DFT results

Ba2SnBi4 in I4/mmm
functional: r²SCAN+rVV10
color coordinate L*: 87
a* value: -1
CIE 1976 b* coordinate: 11
chroma in the CIE L*a*b* colour space: 11

Mg2Ru5Si2Sn in P4/mbm, 99Ru nuclear gamma resonance (NGR) spectrum
functional: r2SCAN
average isomer shift relative to Ru metal: -0.52 mm/s

Ba3La3MgTe8 in R-3m
functional: r²SCAN+rVV10
remark: metallic, and in good metals electrons carry most of the heat
B/G: 2.01
longitudinal speed of sound: 3.51 km/s
transverse sound velocity: 1.92 km/s
mean sound speed: 2.14 km/s
characteristic Debye temperature Θ: 187 K
glass limit of κ_lat: 0.35 W/mK

CaP2Pd2Y in P-3m1
functional: r2SCAN
intensity reflection coefficient at 450 nm: 38 %
intensity reflection coefficient at 550 nm: 46 %
intensity reflection coefficient at 633 nm: 49 %
intensity reflection coefficient at 650 nm: 48 %

CaPd6Zn5 in Cmmm
functional: r2SCAN
number of electrons in occupied 4d states per Pd atom: 9.6
occupied Pd 4d band centre relative to E_F: -3.24 eV
number of electrons in occupied 3d states per Zn atom: 10
occupied Zn 3d band centre relative to E_F: -7.47 eV

In7Sr2 in P-3m1
functional: r2SCAN
avg. Bader vol. (Sr): 21.8 Å^3
avg. Bader vol. (In): 30.2 Å^3

O12Pu4Rb in P-1
functional: r²SCAN+U
magnetic moment per atom: 0.4 μB per atom

PdPu in Pnma
functional: r2SCAN
absolute local spin moment on Pu including SOC: 4.80 Bohr magnetons
spin contribution to the total magnetic moment with SOC: 5.38 μB per formula unit

HoInNi in P-62m
functional: r2SCAN
number of electrons in occupied 5p states per In atom: 2.3
occupied In 5p band centre relative to E_F: -2.53 eV

K3LaNp2Te6 in C2/m
functional: r²SCAN+rVV10
heat of formation: -1.5 eV per atom

GaNp3O12Tl2 in P-1
functional: r²SCAN+U
number of electrons in occupied 2p states per O atom: 4.5
barycentre of the filled part of the O 2p band referenced to the valence band edge E_v: -2.33 eV

B2C2Sm in P4/mbm
functional: r2SCAN
ħω_p (intraband, unscreened): 5.20 eV
minimum Drude plasma frequency over polarization directions: 5.10 eV
ħω of the lowest plasmon: 1.63 eV
width of the transparent region above the plasmon frequency: 0.00 eV
solar absorptance at zero transmittance: 49 %
daylight transmittance of a 10 nm film: 65 %

C12H10Br6CuN2O2 in P21/c
functional: r²SCAN+rVV10
magnetic moment per atom: 0.0 μB per atom

Cl7Cr2Rb3 in I4/mmm
functional: r²SCAN+U+rVV10
Cr 3d projected DOS at the Fermi level (states/eV per Cr atom): 0.65
Cl 3p projected DOS at the Fermi level (states/eV per Cl atom): 0.050

CaHfTiPt2 in I-4m2
functional: r2SCAN
imaginary dielectric function ε_2 (interband only) at 0.5 eV: 53
imaginary dielectric function ε_2 (interband only) at 0.75 eV: 44
imaginary dielectric function ε_2 (interband only) at 1 eV: 26
imaginary dielectric function ε_2 (interband only) at 1.25 eV: 22
imaginary dielectric function ε_2 (interband only) at 1.5 eV: 16
imaginary dielectric function ε_2 (interband only) at 2 eV: 13

AlCa3N3 in Cmcm
functional: r2SCAN
average Ca Bader charge: 1.44 e
average Al Bader charge: 2.23 e
average N Bader charge: -2.18 e

Ni3O16P4Sb in Pm
functional: r²SCAN+U
elastic stiffness constant C44: 53.2 GPa
elastic stiffness constant C55: 50.4 GPa
elastic stiffness constant C66: 40.5 GPa
elastic stiffness constant C15: -0.5 GPa
elastic stiffness constant C25: 0.4 GPa
elastic stiffness constant C35: 9.0 GPa

C8H8N4O2 in P-1
functional: r²SCAN+rVV10
avg. Bader vol. (C): 8.8 Å^3
avg. Bader vol. (H): 4.4 Å^3
avg. Bader vol. (O): 16.1 Å^3
avg. Bader vol. (N): 13.1 Å^3

GaIrRhTi in F-43m
functional: r2SCAN
N(E_F): 0.44 per eV per atom

AlW in P4/nmm
functional: r2SCAN
mean atomic volume: 15 A^3/atom

Zr2Pd3Zn2 in C2/m
functional: r2SCAN
imaginary dielectric function ε_2 (interband only) at 3 eV: 14
imaginary dielectric function ε_2 (interband only) at 5 eV: 9.5

MgSnTeO6 in P-31c
functional: r2SCAN
minimum Te–O interatomic distance: 1.93 Å
minimum Sn–O interatomic distance: 2.06 Å
minimum Mg–O interatomic distance: 2.18 Å

δ′-niobium mononitride
functional: HSE06
calculated bandgap energy: 0.0 eV
experiment: NbN (phase not stated): band gap 0 eV (a metal, no gap)

Sc3Si3Zr2 in P63/mcm
functional: r2SCAN
ħω_p (intraband, unscreened): 2.85 eV
minimum Drude plasma frequency over polarization directions: 2.49 eV
ħω of the lowest plasmon: 16.20 eV
solar absorptance at zero transmittance: 50 %
daylight transmittance of a 10 nm film: 25 %
hyperbolic bandwidth: 0.00 eV

Ba3In2Sn3 in Cmcm
functional: r2SCAN
heat of formation: -0.7 eV per atom

I2O7Ti in Cmc21
functional: r²SCAN+rVV10
electron effective mass along the b axis: 0.96 m_0
electron m* (∥ c): 1.6 m_0
m_e*[100]: 1.8 m_0

MgNi2Sr2 in Immm
functional: r2SCAN
Sr 4d projected DOS at the Fermi level (states/eV per Sr atom): 0.43
Ni 3d projected DOS at the Fermi level (states/eV per Ni atom): 0.47

GaSi3Y2 in Imm2
functional: r2SCAN
compression modulus: 90 GPa

MnSn in P6/mmm
functional: r2SCAN
absorption cross section per unit volume of a small sphere in water from 400 to 700 nm: 16 μm²/μm³
absorption cross section per unit volume of a small sphere in water from 700 to 1350 nm: 4.7 μm²/μm³

Ag2Br8CeSn in P2/m
functional: r²SCAN+rVV10
occupied Sn 5s band centre relative to E_F: -5.86 eV
number of electrons in occupied 5p states per Sn atom: 1.6
number of electrons in occupied 4p states per Br atom: 5.4
occupied Br 4p band centre relative to E_F: -2.79 eV

rhodium metal (Rh) in P63/mmc
functional: r2SCAN
plasma frequency ω_p: 8.26 eV
√⟨v_F²⟩: 5.18 ×10⁵ m/s
ρ_0 × λ: 4.03 ×10⁻¹⁶ Ω m²
smallest intraband plasma frequency: 8.21 eV
maximum Drude plasma frequency: 8.28 eV
resistivity scaling figure of merit ρλ for the best axis: 3.72 ×10⁻¹⁶ Ω m²
experiment: Rh (Fm-3m): plasma energy 4.16 eV (from infrared Drude fit, optical), product of resistivity and mean free path 4.5 10⁻¹⁶ Ω m² (film, by Fuchs' model, Fuchs-Sondheimer fit of resistivity against thickness)

vanadium sesquisulfide (V2S3) in P21/m
functional: r2SCAN
electron effective mass: 4.40 m_0